formula  space group  case  method  remark  result  expt.
Ti2CN  P4/mmm  neutral nitrogen antisite on the carbon site, 32-atom supercell, referenced to the pure elements  DFT-LDA  doubtful: it includes the strain energy of another functional's geometry  ΔEf -2.3 eV  -
epsilon-FeSi  P2_13  neutral silicon vacancy, Si-rich case, periodic cell with 32 atoms  GGA-PBEsol  -  ΔEf 3.4 eV  -
antifluorite Mg2Sn(111) surface  Fm-3m  3.9 Å thin film  revPBE  -  electron affinity χ 3.4 eV  -
Li2ClI  R-3m  neutral iodine antisite on the chlorine site, 28-atom supercell, referenced to the pure elements  GGA-PBE  -  ΔEf 1.1 eV  -
B2 CoFe(110) surface  Pm-3m  16.1 Å thin film  PW91  -  total magnetic moment per atom 2.3 μB per atom  -
SnSiGe(010) surface  Cm  4.2 Å layer with hydrogen surface passivation  r2SCAN meta-GGA  -  electron affinity χ 3.0 eV  -
TaNb3Co8  R3m  -  GGA-PBE  -  density of states within about 0.4 eV of the Fermi energy 1.475 states/eV per atom  -
Bi2SeTe2  R3m  -  HSE06@PBE  -  theoretical energy band gap 0.8 eV  Bi2SeTe2 (tetradymite, rhombohedral, R-3m): band gap = 0.26 eV (powder, 300 K, diffuse reflectance FT-IR)
Co4GeSi3  R3  neutral Co-on-Ge antisite, 32-atom cell  TPSS  doubtful: the moment doesn't fit the electron count, so bands are partly filled on this k-mesh  total spin moment per cell 4.816 μ_B; maximum local spin moment 1.791 μ_B  -
CdSnAsP  I212121  -  r2SCAN meta-GGA  -  enthalpy of formation -0.2 eV/atom  -
Ti2SiGe(100) surface  C2/m  8.7 Å thin film  GGA-PBE  -  density of states within about 0.2 eV of the Fermi energy 0.756 states/eV per atom  -
C  Fd-3m  (111) surface, 12.4 Å film, hydrogen-capped  GGA-PBEsol  -  ionization potential 3.3 eV  -
NaLi2N3O6  Imm2  -  GGA-PBE  doubtful  harmonic average of the effective mass of holes over crystal directions 4.077 m0  -
CoPt  -  (11-20) film, about 8 Å thick ({110} on the underlying cubic axes), with Ni for the outermost Co  GGA-PBE  -  density of states within about 0.2 eV of the Fermi energy 1.368 states/eV per atom; spin polarisation of the electronic states near the Fermi level -75.06 %; maximum local spin moment 1.993 μ_B  -
Zn2PI  P3m1  -  PET-OMAD-S (machine-learned potential)  -  volume per atom 25 Å³ per atom  -
GaAlNAs(11-20) surface  R3m  3.6 Å thin film  r2SCAN meta-GGA  -  electron affinity χ 3.3 eV  -
Sn2Ge3Si3  Pm  -  GGA-PBE  -  density of states within about 0.4 eV of the Fermi energy 0.099 states/eV per atom  -
CaZn2As2  P-3m1  -  GGA-PBE  -  cell parameter a 4.193 angstrom; lattice parameter c 7.034 angstrom; density 4.971 g/cm³; average distance from each atom to its closest neighbor 2.640 angstrom; minimum interatomic distance 2.544 angstrom  a = 4.162, c = 7.01 Å (diffraction), density = 5.06 g/cm³ (CaAl2Si2 type, X-ray density, X-ray diffraction)
In2Ga2AsP3  R3m  neutral indium vacancy (next to 1 As and 3 P), 32-atom host supercell  PBE+D3(BJ)  doubtful: the moment doesn't fit the electron count, so bands are partly filled on this k-mesh  total spin moment per cell 0.559 μ_B; maximum local spin moment 0.034 μ_B  -
HfSTe  -  sheet, +2% in-plane biaxial strain  MS2  doubtful  electron affinity χ 4.7 eV  -
Be2GaTi3(10-10) surface  P-3m1  3.7 Å thin film  GGA-PBEsol  -  WF 3.7 eV  -
BAlP2(11-20) surface  R3m  5.3 Å thin film  PBE+D3  -  electron affinity χ 3.9 eV  -
SrB6  Pm-3m  neutral strontium vacancy, B-rich case, periodic cell with 56 atoms  PET-OMat-S+D3(BJ) (machine-learned potential)  -  ΔEf 2.2 eV  -
InAl3N4(010) surface  Cm  6.4 Å thin film  DFT-LDA  doubtful: it includes the strain energy of another functional's geometry  surface energy γ 2.0 J/m²  -